First-principles data

When Ga6WTa in C2/m is calculated with DFT (PBE), the calculated band gap is 0.00 eV. We ran DFT (r2SCAN) on TaNb5Sb6 in Cm and found that its volume is 21.3 Å³ per atom. When Mo2WNbS8 in Cm (+2.4% uniaxial strain along [010], other dimensions held) is calculated with GFN1-xTB (tight binding), the energy relative to the unstrained cell is 4.456 meV/atom and the uniaxial stress, positive in tension is 3.424 GPa. When ZrTa3Nb4N8 in P3m1 (+0.5% biaxial strain in the (0001) plane) is calculated with PET-MAD-S 1.6 (machine-learned potential), the volume is 10.9 Å³ per atom. When RuTiSrBaO6 in P4mm (-2.25% biaxial strain in the (110) plane, other dimensions held) is calculated with DFT (PBE), the calculated band gap is 0.00 eV. We ran MACE-MPA-0 (machine-learned potential) on Al2GaScO6 in Cm and found that its volume is 11.0 Å³ per atom. When Cr2Tl in I4/mmm (+0.5% uniaxial strain along [001]) is calculated with DFT (PBEsol), the mean transverse strain is -0.182 %. We ran DFT (PBEsol) on a 2D sheet of BiTeI (-1% biaxial strain in its plane) (remark: without LO-TO splitting) and found that its top optical phonon is 159 cm⁻¹. We ran DFT (r2SCAN) on MoWN2 in Pmm2 and found that its energy of formation is -0.30 eV per atom. When FeCoGa2 in P4/mmm (-1.2% uniaxial strain along [110]) is calculated with DFT (PBEsol), the volume is 11.5 Å³ per atom. We ran DFT (r2SCAN) on Ba3Si6N2O12 in P-3 (-2% uniaxial strain along [1-100]) and found that its energy relative to the unstrained cell is 2.619 meV/atom and its uniaxial stress, positive in tension is -2.808 GPa. We ran DFT (PBEsol) on CoNiAl in P3m1 (-2.25% biaxial strain in the (10-10) plane, other dimensions held) and found that its density of states within about 0.2 eV of the Fermi level is 1.062 states/eV per atom, its mean Fermi velocity is 2.221 10⁵ m/s, its spin polarisation near the Fermi level is -26.53 %, its largest spin moment on one atom is 0.675 μB and its mean in-plane stress, positive in tension is -9.948 GPa. When Ni3PtGeSi3 in Pm is calculated with DFT (PBE), the density of states within about 0.2 eV of the Fermi level is 0.294 states/eV per atom. We ran GFN1-xTB (tight binding) on Al2PAs in Pm (+0.8% uniaxial strain along [010]) and found that its energy relative to the unstrained cell is 0.378 meV/atom and its uniaxial stress, positive in tension is 0.702 GPa. We ran PET-OMAD-S (machine-learned potential) on AlCuAg in I4mm and found that its energy of formation is -0.12 eV per atom. When Li2PtIn in F-43m is calculated with DFT (PBE), the bulk modulus is 72 GPa. When AlB7N8 in Imm2 (at 1.5 GPa) is calculated with PBE+D3(BJ), the longest distance from B to its first shell of neighbours is 1.511 Å and the change in volume is -4.093 %. When Pt3Se4Te2 in P3m1 is calculated with DFT (PBE), the density of states within about 0.2 eV of the Fermi level is 0.298 states/eV per atom. When α-Sn is calculated with DFT (PBE) (remark: doubtful), the density is 5.398 g/cm³. When Sn (Fd-3m) is measured, the density is 5.77 g/cm³ (α (gray), 293 K). We ran MACE-MPA-0 (machine-learned potential) on GeSiO4 in I4_1md and found that its energy of formation is -2.27 eV per atom. When PbSnFe2 in P-6m2 is calculated with DFT (PBEsol), the density of states within about 0.4 eV of the Fermi level is 0.878 states/eV per atom, the spin polarisation near the Fermi level is -27.70 % and the largest spin moment on one atom is 2.002 μB. We ran DFT (r2SCAN) on cubic perovskite AlYO3 and found that its hole mass (harmonic mean over directions) is 0.756 m_e. We ran DFT (LDA) on HfOTe in P3m1 and found that its calculated band gap is 0.00 eV. We ran DFT (PBE) on GaInN2 in Cm (+1.5% uniaxial strain along [010], other dimensions held) and found that its calculated band gap is 0.33 eV. Experimentally, In0.5Ga0.5N (alloy, wurtzite, P63mc) has a band gap of 1.75 eV (film, 295 K, optical absorption). When BAs in P6_3/mmc (-3% biaxial strain in the (0001) plane) is calculated with DFT (LDA), the energy relative to the unstrained cell is 52.33 meV/atom and the mean in-plane stress, positive in tension is -17.07 GPa. We ran DFT (PBEsol) on TiHfPbSrO6 in I-4 (-1% biaxial strain in the (100) plane) (remark: doubtful) and found that its hole mass (harmonic mean over directions) is 1.265 m_e. We ran GW (G₀W₀@LDA) on cinnabar (HgS) in P3221 and found that its calculated band gap is 1.88 eV. In experiments on HgS (P3221), the band gap is 2.0 eV (red form). We ran PET-OMat-S+D3(BJ) (machine-learned potential) on SnZrHfSe6 in P3m1 and found that its lowest optical phonon at the zone centre (negative if imaginary) is 21.12 cm⁻¹. We ran DFT (PBE) on Heusler InMnNi2 and found that its volume is 13.9 Å³ per atom. In experiments on InMnNi2 (Fm-3m), the volume is 13.96 Å³/atom (diffraction). When Sn2GeSiO8 in Cmm2 is calculated with DFT (r2SCAN), the mean electron mass is 0.26 electron masses. When tetragonal SiS2 is calculated with DFT (PBE), the calculated smallest direct gap is 3.318 eV. We ran rVV10 on B2 CuZr and found that its calculated band gap is 0.00 eV.